Crystal	Space group	System	Theory	Remark	Volume [Å³/atom]	measured
BaZnOS (barium zinc oxysulfide)	P3m1	-	PET-MAD-S 1.6 (machine-learned potential)	-	21.3	BaZnOS (Cmcm): volume = 19.47 Å³/atom (240 K, diffraction)
TiAgAl₅	P4/mmm	-	PBEsol	-	16.8	-
Ga₂SeTe₂	Imm2	-	LDA	-	27.7	-
GaAl5P6	P-4m2	at 4 GPa	r²SCAN-L	-	19.5	-
Ga₅Al₂P₃Sb₄	R3m	at 1.5 GPa	PBE0	-	24.6	-
MgBe₂N₂	P3̄m1	-	LDA	-	7.3	volume = 7.70 Å³/atom (diffraction)
fluorite-type nickel disilicide	-	-1% biaxial strain in the (001) plane	HSE06	-	12.9	unstrained NiSi2 (Fm-3m): volume = 13.17 Å³/atom (diffraction)
Ga₄AsBi₃	P4̄3m	-	r2SCAN	-	29.5	-
BaCdGa₃	I4̄m2	-	PBEsol	-	22.9	-
CaBi₂ZrO₆	R3	at 6 GPa	PBEsol	-	13.9	-
CsAsN₂	Fd3̄m	-	LAK	-	17.1	-
AuCuIn₂Te₄	I4̄	-	PBEsol	-	31.0	-
Hg₂ZnTe₃	Imm2	-	PBEsol+D3(BJ)	-	31.1	-
Tl₂AsF₅	I4mm	-	rSCAN	-	19.0	-
Mn₂Pb₃Se₂Te₃	R3m	-	r²SCAN+rVV10	not the ground state	28.1	-
GeSi₅	Imm2	+3% uniaxial strain along [001]	r2SCAN	-	20.8	-